Simulation summary

Task: estimate the rMS-RPBEl result for CaAgP [P63/mmc].
Answer: calculated band gap 0.3 eV

Task: estimate the SOGGA result for CaAuSi2 [P63/mmc].
Answer: volume 20 Å³/atom

Q: What does HSE06 give for Cd2SnSiAs4 [I-42m] (cell parameters taken from Cd2SnGeAs4)?
A: The calculated band gap is 0.0 eV.

Q: What does HSE06 give for strontium yttrium oxide [Cmcm]?
A: The calculated smallest direct gap is 4.759 eV.
Experimentally, SrY2O4 (Pnma) has a band gap of 6.1 eV (vacuum-ultraviolet reflectance).

Q: What does PET-OMat-S (machine-learned potential) give for K2TlIn3Br6 [C2]?
A: The formation energy is -1.2 eV/atom.

Q: What does r2SCAN+rVV10 give for K2PdS3 [C2/m]?
A: The formation energy is -0.8 eV/atom.

Q: What does SevenNet-0+D3(BJ) (machine-learned potential) give for KScS2 [R-3m]?
A: The volume is 22 Å³/atom.
In the lab, it shows a volume of 22.76 Å³/atom (292 K, diffraction).

Task: estimate the MACE-MPA-0 (machine-learned potential) result for CsMg2Cd2P3 [R-3m].
Answer: formation energy -0.4 eV/atom

Task: estimate the HSE06 result for Na3NbSe4 [I-43m].
Answer: mean electron effective mass 0.93 m_e

Q: What does SOGGA11-X give for ordered MgTe0.5Se0.5 [P4/nmm] (superlattice, 4/4 stacking)?
A: The calculated band gap is 2.9 eV.

Task: estimate the HSE06 result for ScPtGa [P63/mmc].
Answer: formation energy -1.2 eV/atom

Task: estimate the HISS result for Nb2Ru4Mo3 [P-3m1].
Answer: calculated band gap 0.0 eV

Q: What does r2SCAN+SOC give for ordered Hf0.5Zr0.5N [Pmma]?
A: The volume is 12 Å³/atom.

Q: What does LDA give for HfZr2BC [C2/c] (remark: doubtful: it includes the strain energy of another functional's geometry)?
A: The formation energy is -0.6 eV/atom.

Task: estimate the PBEsol result for Ti2Sn [P63/mmc].
Answer: formation energy -0.4 eV/atom

Task: estimate the PBEsol result for In2Al5Sb7 [I-4m2].
Answer: formation energy -0.1 eV/atom

Q: What does HSE06 give for KLiBeTe2 [P3m1]?
A: The formation energy is -0.8 eV/atom.

Task: estimate the MACE-MPA-0 (machine-learned potential) result for Rb2CdZrO4 [I-4].
Answer: elastic constant C44 13.54 GPa, Poisson's ratio (Hill average) 0.355, longitudinal speed of sound in a polycrystal 3.245 km/s, transverse speed of sound in a polycrystal 1.538 km/s and elastic Debye temperature 186.1 K

Task: estimate the LAK result for MgZrIrIn [F-43m] ((001) biaxial strain, ε∥ = +3%, ε⊥ = 0).
Answer: calculated smallest direct gap 1.396 eV

Q: What does PBEsol give for Al4SnSiS2 [I-4]?
A: The elastic constant C13 is 47.43 GPa, the elastic constant C33 is 90.07 GPa, the elastic constant C44 is 37.44 GPa, the Poisson's ratio (Hill average) is 0.298, the longitudinal speed of sound in a polycrystal is 5.887 km/s and the transverse speed of sound in a polycrystal is 3.155 km/s.

Q: What does MACE-MPA-0 (machine-learned potential) give for CdGa4Bi4S [R3m]?
A: The elastic constant C44 is 13.91 GPa, the Poisson's ratio (Hill average) is 0.334, the longitudinal speed of sound in a polycrystal is 3.124 km/s, the transverse speed of sound in a polycrystal is 1.560 km/s and the elastic Debye temperature is 165.4 K.

Task: estimate the LDA result for Mg2HfIn [C2/m].
Answer: density of states within about 0.4 eV of the Fermi level 0.450 states/eV per atom

Q: What does GW (G0W0 from r2SCAN) give for wurtzite-stannite Cu2CdSiS4 (under uniaxial strain of +1.5% in the [010] direction) (remark: doubtful: the differences between the cells may be largely numerical noise or rounding)?
A: The calculated band gap is 1.9 eV.
As measured, unstrained Cu2CdSiS4 (wurtz-stannite, Pmn21) has a band gap of 2.45 eV (300 K, indirect).

Task: estimate the r2SCAN result for IGZO [R3m] (under uniaxial strain of -4.5% in the [11-20] direction).
Answer: mean transverse strain 1.532 %

Q: What does GW (G0W0 from r2SCAN) give for GaAl4As4Sb [Imm2]?
A: The calculated smallest direct gap is 2.011 eV.

Task: estimate the PET-OMAD-S (machine-learned potential) result for CaCd2Sb2 [P-3m1] (under 4 GPa pressure) (remark: doubtful).
Answer: mean lattice thermal conductivity at 300 K 1.841 W/(m K), lattice thermal conductivity across the c axis at 300 K 1.928 W/(m K), lattice thermal conductivity along the c axis at 300 K 1.669 W/(m K) and mean lattice thermal conductivity at 300 K with a single isotope of each element 1.849 W/(m K)
When CaCd2Sb2 (P-3m1) at ambient pressure is measured, the thermal conductivity is 1.06 W/(m K) (295 K, less the electrons' part, measured total less a negligible Wiedemann-Franz part).

Q: What does HSE06 give for ZnGaPS [R3m]?
A: The calculated smallest direct gap is 2.855 eV.

Q: What does MACE-MPA-0 (machine-learned potential) give for NaLi2YSb2 [P-3m1]?
A: The shear modulus (Hill average) is 30.76 GPa, the Young's modulus (Hill average) is 73.51 GPa, the elastic constant C11 is 89.23 GPa, the elastic constant C12 is 22.76 GPa, the elastic constant C13 is 20.47 GPa and the elastic constant C33 is 61.38 GPa.

Q: What does PBEsol give for ZrTaZn [Imma] (cell parameters taken from ZrTaAl)?
A: The density of states within about 0.2 eV of the Fermi level is 1.065 states/eV per atom, the Drude plasma energy (mean over directions) is 3.037 eV and the resistivity times mean free path, ρλ (mean over directions) is 15.49 10⁻¹⁶ Ω m².

Task: estimate the vdW-DF3-opt1 result for Ba2Al2Se5 [P-3m1].
Answer: elastic constant C33 86.48 GPa, elastic constant C44 26.41 GPa and Poisson's ratio (Hill average) 0.391

Task: estimate the r2SCAN result for HgP2 [Pna21] (under uniaxial strain of +1.5% in the [001] direction).
Answer: static dielectric constant 16

Task: estimate the WC result for MgSnSe2 [R-3m] (remark: doubtful: it includes the strain energy of another functional's geometry).
Answer: formation energy -0.8 eV/atom